{"compound": "InSc2S", "space_group": "R3m", "method": "DFT (r2SCAN)", "phonon-limited in-plane resistivity ρab at 300 K [μΩ cm]": 26.71, "phonon-limited resistivity along the c axis at 300 K [μΩ cm]": 58.84, "EPC constant λ": 0.302, "electron mean free path at 300 K [nm]": 6.689}
{"compound": "CdRh3", "space_group": "P6_3/mmc", "method": "DFT (r2SCAN)", "phonon-limited in-plane resistivity ρab at 300 K [μΩ cm]": 22.13, "phonon-limited resistivity along the c axis at 300 K [μΩ cm]": 35.69, "EPC constant λ": 0.422, "electron mean free path at 300 K [nm]": 4.360}
{"compound": "BaAl2AgGe", "space_group": "I4mm", "method": "DFT (r2SCAN)", "phonon-limited in-plane resistivity ρab at 300 K [μΩ cm]": 16.00, "phonon-limited resistivity along the c axis at 300 K [μΩ cm]": 187.6, "EPC constant λ": 0.300, "electron mean free path at 300 K [nm]": 11.79}
{"compound": "GaPdLaSi", "space_group": "R3m", "method": "DFT (r2SCAN)", "phonon-limited in-plane resistivity ρab at 300 K [μΩ cm]": 21.85, "phonon-limited resistivity along the c axis at 300 K [μΩ cm]": 42.03, "EPC constant λ": 0.400, "electron mean free path at 300 K [nm]": 6.804}
{"compound": "NbVN2", "space_group": "P3m1", "method": "DFT (r2SCAN)", "phonon-limited in-plane resistivity ρab at 300 K [μΩ cm]": 90.40, "phonon-limited resistivity along the c axis at 300 K [μΩ cm]": 80.35, "EPC constant λ": 0.879, "electron mean free path at 300 K [nm]": 2.273}
{"compound": "TaV5", "space_group": "P-3m1", "method": "DFT (r2SCAN)", "remark": "doubtful", "phonon-limited in-plane resistivity ρab at 300 K [μΩ cm]": 47.91, "phonon-limited resistivity along the c axis at 300 K [μΩ cm]": 40.31, "EPC constant λ": 1.567, "electron mean free path at 300 K [nm]": 1.309}
{"compound": "Ga2TiHf", "space_group": "P4/mmm", "method": "DFT (r2SCAN)", "phonon-limited in-plane resistivity ρab at 300 K [μΩ cm]": 13.53, "phonon-limited resistivity along the c axis at 300 K [μΩ cm]": 29.59, "EPC constant λ": 0.443, "electron mean free path at 300 K [nm]": 6.532}
{"compound": "YCaS2", "space_group": "P6_3/mmc", "method": "DFT (r2SCAN)", "phonon-limited in-plane resistivity ρab at 300 K [μΩ cm]": 28.41, "phonon-limited resistivity along the c axis at 300 K [μΩ cm]": 29.41, "EPC constant λ": 0.347, "electron mean free path at 300 K [nm]": 6.970}
{"compound": "ScAu4", "space_group": "I4/m", "method": "DFT (r2SCAN)", "phonon-limited in-plane resistivity ρab at 300 K [μΩ cm]": 11.06, "phonon-limited resistivity along the c axis at 300 K [μΩ cm]": 11.23, "EPC constant λ": 0.214, "electron mean free path at 300 K [nm]": 15.92}
{"compound": "Cu2ZrHf", "space_group": "P4mm", "system": "at the lattice parameters of HfZrAg2", "method": "DFT (r2SCAN)", "phonon-limited in-plane resistivity ρab at 300 K [μΩ cm]": 28.92, "phonon-limited resistivity along the c axis at 300 K [μΩ cm]": 52.67, "EPC constant λ": 0.491, "electron mean free path at 300 K [nm]": 4.127}
{"compound": "BaZnAl3", "space_group": "I-4m2", "method": "DFT (r2SCAN)", "phonon-limited in-plane resistivity ρab at 300 K [μΩ cm]": 21.24, "phonon-limited resistivity along the c axis at 300 K [μΩ cm]": 34.23, "EPC constant λ": 0.442, "electron mean free path at 300 K [nm]": 7.843}
{"compound": "RhTi5", "space_group": "P4/mmm", "method": "DFT (r2SCAN)", "phonon-limited in-plane resistivity ρab at 300 K [μΩ cm]": 46.90, "phonon-limited resistivity along the c axis at 300 K [μΩ cm]": 157.0, "EPC constant λ": 1.119, "electron mean free path at 300 K [nm]": 1.911}
{"compound": "PtRhRu4", "space_group": "P-6m2", "method": "DFT (r2SCAN)", "phonon-limited in-plane resistivity ρab at 300 K [μΩ cm]": 11.29, "phonon-limited resistivity along the c axis at 300 K [μΩ cm]": 17.14, "EPC constant λ": 0.538, "electron mean free path at 300 K [nm]": 4.753}
{"compound": "Sc2Zn", "space_group": "I4/mmm", "system": "on the lattice of Hf2Zn", "method": "DFT (PBEsol)", "phonon-limited in-plane resistivity ρab at 300 K [μΩ cm]": 98.44, "phonon-limited resistivity along the c axis at 300 K [μΩ cm]": 97.57, "EPC constant λ": 0.957, "electron mean free path at 300 K [nm]": 1.715}
{"compound": "fcc Ir", "space_group": "Fm-3m", "system": "+1.6% biaxial strain in the (111) plane", "experiment": "unstrained Ir (Fm-3m): resistivity = 5.29 μΩ cm (291 K), resistivity = 5.3 μΩ cm (293 K), electron–phonon coupling constant = 0.34 (by McMillan's formula, inverted McMillan formula from Tc and the Debye temperature)", "method": "DFT (r2SCAN)", "phonon-limited in-plane resistivity ρab at 300 K [μΩ cm]": 5.475, "phonon-limited resistivity along the c axis at 300 K [μΩ cm]": 5.526, "EPC constant λ": 0.475, "electron mean free path at 300 K [nm]": 7.421}
{"compound": "NiHfSi", "space_group": "I4/mmm", "method": "DFT (r2SCAN)", "phonon-limited in-plane resistivity ρab at 300 K [μΩ cm]": 28.41, "phonon-limited resistivity along the c axis at 300 K [μΩ cm]": 11.58, "electron mean free path at 300 K [nm]": 7.269}
{"compound": "TiVW6", "space_group": "P4/mmm", "method": "DFT (r2SCAN)", "phonon-limited in-plane resistivity ρab at 300 K [μΩ cm]": 5.366, "phonon-limited resistivity along the c axis at 300 K [μΩ cm]": 5.341, "EPC constant λ": 0.210, "electron mean free path at 300 K [nm]": 17.50}
{"compound": "TiP-type zirconium monoarsenide", "system": "at 2.5 gigapascals", "experiment": "ZrAs (P63/mmc) at ambient pressure: resistivity = 393 μΩ cm (powder, 300 K, four-lead)", "method": "DFT (PBEsol)", "phonon-limited in-plane resistivity ρab at 300 K [μΩ cm]": 26.02, "phonon-limited resistivity along the c axis at 300 K [μΩ cm]": 37.51, "EPC constant λ": 0.218, "electron mean free path at 300 K [nm]": 10.29}
{"compound": "TiTaN", "space_group": "P4/nmm", "method": "DFT (r2SCAN)", "phonon-limited in-plane resistivity ρab at 300 K [μΩ cm]": 27.09, "phonon-limited resistivity along the c axis at 300 K [μΩ cm]": 59.00, "EPC constant λ": 0.396, "electron mean free path at 300 K [nm]": 5.330}
{"compound": "W7Nb", "space_group": "P4/mmm", "method": "DFT (r2SCAN)", "phonon-limited in-plane resistivity ρab at 300 K [μΩ cm]": 5.471, "phonon-limited resistivity along the c axis at 300 K [μΩ cm]": 5.651, "EPC constant λ": 0.189, "electron mean free path at 300 K [nm]": 24.43}
{"compound": "ZnAgPd2", "space_group": "P4/mmm", "system": "at the lattice parameters of Au2AgZn", "method": "DFT (r2SCAN)", "phonon-limited in-plane resistivity ρab at 300 K [μΩ cm]": 3.860, "phonon-limited resistivity along the c axis at 300 K [μΩ cm]": 4.084, "EPC constant λ": 0.146, "electron mean free path at 300 K [nm]": 33.83}
{"compound": "AuZr", "space_group": "P4/mmm", "system": "at the lattice parameters of TiAu", "method": "DFT (r2SCAN)", "phonon-limited in-plane resistivity ρab at 300 K [μΩ cm]": 9.343, "phonon-limited resistivity along the c axis at 300 K [μΩ cm]": 10.04, "EPC constant λ": 0.537, "electron mean free path at 300 K [nm]": 7.217}
{"compound": "barium disilicide", "space_group": "I4_1/amd", "method": "DFT (PBEsol)", "phonon-limited in-plane resistivity ρab at 300 K [μΩ cm]": 43.17, "phonon-limited resistivity along the c axis at 300 K [μΩ cm]": 75.74, "EPC constant λ": 0.413, "electron mean free path at 300 K [nm]": 6.122}
{"compound": "V2CGe", "space_group": "P63/mmc", "system": "at 6 GPa", "experiment": "V2CGe (P63/mmc) at ambient pressure: resistivity = 36 μΩ cm (300 K)", "method": "DFT (PBEsol)", "phonon-limited in-plane resistivity ρab at 300 K [μΩ cm]": 19.36, "phonon-limited resistivity along the c axis at 300 K [μΩ cm]": 25.20, "EPC constant λ": 0.427, "electron mean free path at 300 K [nm]": 5.247}
{"compound": "AlCo6P4", "space_group": "P-6m2", "method": "DFT (r2SCAN)", "phonon-limited in-plane resistivity ρab at 300 K [μΩ cm]": 118.3, "phonon-limited resistivity along the c axis at 300 K [μΩ cm]": 61.35, "EPC constant λ": 0.473, "electron mean free path at 300 K [nm]": 2.276}
{"compound": "CuZnBa2", "space_group": "P4/mmm", "system": "at the lattice parameters of Ba2AuCu", "method": "DFT (PBEsol)", "phonon-limited in-plane resistivity ρab at 300 K [μΩ cm]": 52.28, "phonon-limited resistivity along the c axis at 300 K [μΩ cm]": 49.55, "EPC constant λ": 1.113, "electron mean free path at 300 K [nm]": 2.303}
{"compound": "In2Mg2ScBa", "space_group": "P-3m1", "method": "DFT (r2SCAN)", "phonon-limited in-plane resistivity ρab at 300 K [μΩ cm]": 41.44, "phonon-limited resistivity along the c axis at 300 K [μΩ cm]": 124.9, "EPC constant λ": 0.454, "electron mean free path at 300 K [nm]": 4.792}
{"compound": "Al2MoW3C2", "space_group": "P3m1", "system": "at the lattice parameters of Nb3MoAl2C2", "method": "DFT (r2SCAN)", "phonon-limited in-plane resistivity ρab at 300 K [μΩ cm]": 38.74, "EPC constant λ": 1.052, "electron mean free path at 300 K [nm]": 2.485}
{"compound": "CaN2", "space_group": "I4/mmm", "system": "on the lattice of SrN2", "method": "DFT (PBEsol)", "phonon-limited in-plane resistivity ρab at 300 K [μΩ cm]": 70.30, "phonon-limited resistivity along the c axis at 300 K [μΩ cm]": 35.03, "EPC constant λ": 0.971, "electron mean free path at 300 K [nm]": 2.407}
{"compound": "PdIrNb2", "space_group": "P4/mmm", "method": "DFT (r2SCAN)", "remark": "doubtful", "phonon-limited in-plane resistivity ρab at 300 K [μΩ cm]": 18.73, "phonon-limited resistivity along the c axis at 300 K [μΩ cm]": 24.75, "EPC constant λ": 0.844, "electron mean free path at 300 K [nm]": 4.968}
{"compound": "Zr2CAs", "space_group": "R3m", "method": "DFT (r2SCAN)", "phonon-limited in-plane resistivity ρab at 300 K [μΩ cm]": 48.45, "phonon-limited resistivity along the c axis at 300 K [μΩ cm]": 104.0, "EPC constant λ": 0.681, "electron mean free path at 300 K [nm]": 2.728}
{"compound": "IrRuLaB2", "space_group": "I-4m2", "system": "at the lattice parameters of LaRuCoB2", "method": "DFT (r2SCAN)", "phonon-limited in-plane resistivity ρab at 300 K [μΩ cm]": 21.88, "phonon-limited resistivity along the c axis at 300 K [μΩ cm]": 29.99, "EPC constant λ": 0.456, "electron mean free path at 300 K [nm]": 7.198}